DFT results

NaIrSSe in R3m was studied in MS2, where its calculated electronic band gap equals 0.52 eV.
Within PBEsol0, cesium tellurate (Cs₂TeO₄) in I4/mmm (on the lattice of Rb2TeO4) is found to have a calculated electronic band gap of 3.63 eV.
Within DD-r2SCANH, CdTiBr₆ in R3̄ is found to have a calculated electronic band gap of 2.55 eV.
Within DFT-HSE06, Sn₄CdTe₅ in I4/m is found to have a calculated electronic band gap of 0.00 eV.
GeSi₂ in I4₁/amd (+2.4% biaxial strain in the (001) plane) was studied in HSEsol, where its calculated electronic band gap equals 0.60 eV.
Mg₃Zn₃GeS₈ in C2/m was studied in B3LYP+SOC, where its calculated electronic band gap equals 1.45 eV.
ordered Mg₀.₂₅Zn₀.₇₅O in R3̄m was studied in N12-SX, where its calculated electronic band gap equals 3.38 eV. Measurements on Mg0.25Zn0.75O (alloy, P63mc) find a band gap of 3.83 eV (film, optical absorption).
BaCa5Sr3Mg3 in Cmm2 was studied in SG4, where its calculated electronic band gap equals 0.00 eV.
Within DFT-HSE06, Al₃P₂As in I4̄m2 (at 3 GPa) is found to have a calculated electronic band gap of 2.12 eV.
LiSeS₇ in Cm was studied in HSE12, where its calculated electronic band gap equals 0.00 eV.
Within DFT-r2SCAN, KNaAl2Si2 in P4mm is found to have a calculated electronic band gap of 0.00 eV.
ordered Ta₃Te₁.₅S₀.₅ in Amm2 (-2% uniaxial strain along [010]) was studied in optB86b-vdW, where its calculated electronic band gap equals 0.00 eV.
Within DFT-HSE06, GaAsO4 in Cmmm (on the lattice of AlAsO4) is found to have a calculated electronic band gap of 3.58 eV.
Within DFT-PBEsol, Y₃GaO₆ in Cmc2₁ is found to have a calculated electronic band gap of 3.74 eV. As measured, Y3GaO6 (Cmc21) has a band gap of 5.49 eV (powder, UV-visible absorption).
Within rVV10, H₃BOF₄ in P1̄ (at 1.5 GPa) is found to have a calculated electronic band gap of 7.68 eV.
BaSrTiSeS₃ in P2₁ was studied in DFT-HSE06, where its calculated electronic band gap equals 3.10 eV.